MACE-MPA-0 (machine-learned potential) run on Mg2AgAuSe4 [#65] finished: Hill shear modulus = 15.02 GPa, VRH-averaged elastic modulus E = 41.04 GPa, Poisson's ratio (Hill) = 0.366, polycrystalline longitudinal sound velocity = 3.528 km/s, isotropic aggregate V_S = 1.621 km/s, elastic-constant Debye temperature T_D = 187.7 K
r2SCAN meta-GGA run on CsAgO [#139], on the lattice of CsAuO finished: Hill shear modulus = 9.32 GPa, VRH-averaged elastic modulus E = 24.89 GPa, second-order elastic constant C11 = 41.95 GPa, second-order elastic constant C12 = 18.24 GPa, second-order elastic constant C13 = 14.77 GPa
PET-OMAD-S (machine-learned potential) run on Sc3Cu2Zn [#123] finished: Hill shear modulus = 42.15 GPa, VRH-averaged elastic modulus E = 108.5 GPa, second-order elastic constant C11 = 121.9 GPa, second-order elastic constant C12 = 67.25 GPa, second-order elastic constant C13 = 67.10 GPa, second-order elastic constant C33 = 119.2 GPa
MACE-MPA-0 (machine-learned potential) run on In4AlP3Sb2 [#119] finished: Hill shear modulus = 24.94 GPa, VRH-averaged elastic modulus E = 65.48 GPa, second-order elastic constant C11 = 96.57 GPa, second-order elastic constant C12 = 30.44 GPa, second-order elastic constant C13 = 47.61 GPa, second-order elastic constant C33 = 80.48 GPa
PET-OMat-S (machine-learned potential) run on Cr3Se4 [P-1] (remark: doubtful) finished: Hill shear modulus = 31.73 GPa, VRH-averaged elastic modulus E = 78.99 GPa, Poisson's ratio (Hill) = 0.244, polycrystalline longitudinal sound velocity = 4.102 km/s, isotropic aggregate V_S = 2.385 km/s, elastic-constant Debye temperature T_D = 289.9 K
DFT (PBEsol) run on KSrBi [P4/nmm] finished: Hill shear modulus = 5.99 GPa, VRH-averaged elastic modulus E = 15.85 GPa, second-order elastic constant C11 = 27.46 GPa, second-order elastic constant C12 = 2.77 GPa, second-order elastic constant C13 = 12.12 GPa
MACE-MPA-0 (machine-learned potential) run on CaCoNiSi2 [#131] finished: Hill shear modulus = 57.17 GPa, VRH-averaged elastic modulus E = 143.6 GPa, second-order elastic constant C11 = 181.7 GPa, second-order elastic constant C12 = 45.73 GPa, second-order elastic constant C13 = 68.98 GPa, second-order elastic constant C33 = 150.3 GPa
MACE-MPA-0 (machine-learned potential) run on NaICl2 [P63/mmc] finished: Hill shear modulus = 3.87 GPa, VRH-averaged elastic modulus E = 10.50 GPa, second-order elastic constant C11 = 11.91 GPa, second-order elastic constant C12 = 3.85 GPa, second-order elastic constant C13 = 11.37 GPa, second-order elastic constant C33 = 71.16 GPa
SevenNet-l3i5 (machine-learned potential) run on Hf3Pt2PdAl3 [#189] finished: Hill shear modulus = 20.72 GPa, VRH-averaged elastic modulus E = 59.49 GPa, second-order elastic constant C11 = 188.3 GPa, second-order elastic constant C12 = 150.8 GPa, second-order elastic constant C13 = 145.5 GPa, second-order elastic constant C33 = 154.3 GPa
PET-OMAD-S (machine-learned potential) run on Rb4HgP2 [#166] finished: Hill shear modulus = 6.73 GPa, VRH-averaged elastic modulus E = 17.65 GPa, second-order elastic constant C11 = 26.16 GPa, second-order elastic constant C12 = 10.49 GPa, second-order elastic constant C13 = 7.90 GPa, second-order elastic constant C33 = 36.69 GPa
DFT (PBEsol) run on NbAs [I41md], on the lattice of NbP finished: Hill shear modulus = 112.6 GPa, VRH-averaged elastic modulus E = 296.2 GPa, second-order elastic constant C11 = 409.5 GPa, second-order elastic constant C12 = 248.0 GPa, second-order elastic constant C13 = 204.5 GPa, second-order elastic constant C33 = 316.5 GPa
GFN1-xTB (tight binding) run on BAl4P4As [#82] finished: Hill shear modulus = 42.27 GPa, VRH-averaged elastic modulus E = 107.9 GPa, second-order elastic constant C11 = 126.9 GPa, second-order elastic constant C12 = 50.40 GPa, second-order elastic constant C13 = 61.27 GPa, second-order elastic constant C33 = 122.2 GPa
PET-OMat-S (machine-learned potential) run on L12 Ni3Ge, on the lattice of Mn3Ge finished: Hill shear modulus = 66.25 GPa, VRH-averaged elastic modulus E = 170.5 GPa, second-order elastic constant C11 = 201.3 GPa, second-order elastic constant C12 = 99.26 GPa, second-order elastic constant C44 = 78.92 GPa, Poisson's ratio (Hill) = 0.287 [experiment: unstrained Ni3Ge (L12, Pm-3m): C12 = 143 GPa, C44 = 103 GPa; unstrained Ni3Ge (Pm-3m): C11 = 263 GPa (single crystal)]
PET-MAD-S 1.6+D3(BJ) (machine-learned potential) run on InSiGe2C3N [#6] finished: Hill shear modulus = 128.4 GPa, VRH-averaged elastic modulus E = 312.4 GPa, Poisson's ratio (Hill) = 0.216, Vickers hardness (empirical model) = 19.39 GPa, polycrystalline longitudinal sound velocity = 7.848 km/s, isotropic aggregate V_S = 4.722 km/s
DFT (PBEsol) run on LiVOsSn [#216] finished: Hill shear modulus = 62.30 GPa, VRH-averaged elastic modulus E = 167.1 GPa, second-order elastic constant C11 = 236.0 GPa, second-order elastic constant C12 = 144.3 GPa, second-order elastic constant C44 = 76.52 GPa, Poisson's ratio (Hill) = 0.341
MACE-MPA-0 (machine-learned potential) run on Au3AlSbBi [P21/m] finished: Hill shear modulus = 11.79 GPa, VRH-averaged elastic modulus E = 32.89 GPa, Poisson's ratio (Hill) = 0.394, polycrystalline longitudinal sound velocity = 2.415 km/s, isotropic aggregate V_S = 1.009 km/s, elastic-constant Debye temperature T_D = 120.1 K
DFT (PBEsol) run on Hf3Ir5 [Pbam] finished: Hill shear modulus = 113.5 GPa, VRH-averaged elastic modulus E = 296.5 GPa, Poisson's ratio (Hill) = 0.307, polycrystalline longitudinal sound velocity = 4.593 km/s, isotropic aggregate V_S = 2.425 km/s, elastic-constant Debye temperature T_D = 319.7 K
MACE-MPA-0 (machine-learned potential) run on Ti3HfC3 [#63] finished: Hill shear modulus = 136.7 GPa, VRH-averaged elastic modulus E = 337.4 GPa, Poisson's ratio (Hill) = 0.234, polycrystalline longitudinal sound velocity = 7.491 km/s, isotropic aggregate V_S = 4.413 km/s, elastic-constant Debye temperature T_D = 634.2 K
PET-OMat-S (machine-learned potential) run on Sc5Ga3N8 [#21] finished: Hill shear modulus = 119.1 GPa, VRH-averaged elastic modulus E = 296.9 GPa, energy relative to the P2/m ordering = 8.479 meV/atom, Poisson's ratio (Hill) = 0.246, polycrystalline longitudinal sound velocity = 8.279 km/s, isotropic aggregate V_S = 4.804 km/s
DFT (PBEsol) run on Sr4ZnCdSi4O2S12 [P-4] finished: Hill shear modulus = 18.46 GPa, VRH-averaged elastic modulus E = 48.83 GPa, second-order elastic constant C11 = 80.92 GPa, second-order elastic constant C12 = 36.28 GPa, second-order elastic constant C13 = 25.46 GPa
DFT (PBEsol) run on Hg2CdSeTe2 [#156] finished: Hill shear modulus = 13.67 GPa, VRH-averaged elastic modulus E = 37.19 GPa, second-order elastic constant C11 = 67.39 GPa, second-order elastic constant C12 = 35.90 GPa, second-order elastic constant C13 = 30.72 GPa, second-order elastic constant C33 = 71.22 GPa
MACE-MPA-0+D3(BJ) (machine-learned potential) run on Ga5Al3Te3Se5 [#156] finished: Hill shear modulus = 18.33 GPa, VRH-averaged elastic modulus E = 46.42 GPa, second-order elastic constant C11 = 74.54 GPa, second-order elastic constant C12 = 23.91 GPa, second-order elastic constant C13 = 16.28 GPa, second-order elastic constant C33 = 46.16 GPa
MACE-MPA-0 (machine-learned potential) run on Ba2ScAuO6 [#225] finished: Hill shear modulus = 70.03 GPa, VRH-averaged elastic modulus E = 179.0 GPa, second-order elastic constant C11 = 235.9 GPa, second-order elastic constant C12 = 83.45 GPa, second-order elastic constant C44 = 66.18 GPa, Poisson's ratio (Hill) = 0.278
PET-OMAD-S (machine-learned potential) run on Nb4Ga2BC [#149] finished: Hill shear modulus = 94.88 GPa, VRH-averaged elastic modulus E = 237.8 GPa, largest normal-mode wavenumber at the simulation cell's Brillouin-zone center = 683.3 cm⁻¹, energy relative to the P-31m ordering = -0.249 meV/atom, Poisson's ratio (Hill) = 0.253, polycrystalline longitudinal sound velocity = 6.132 km/s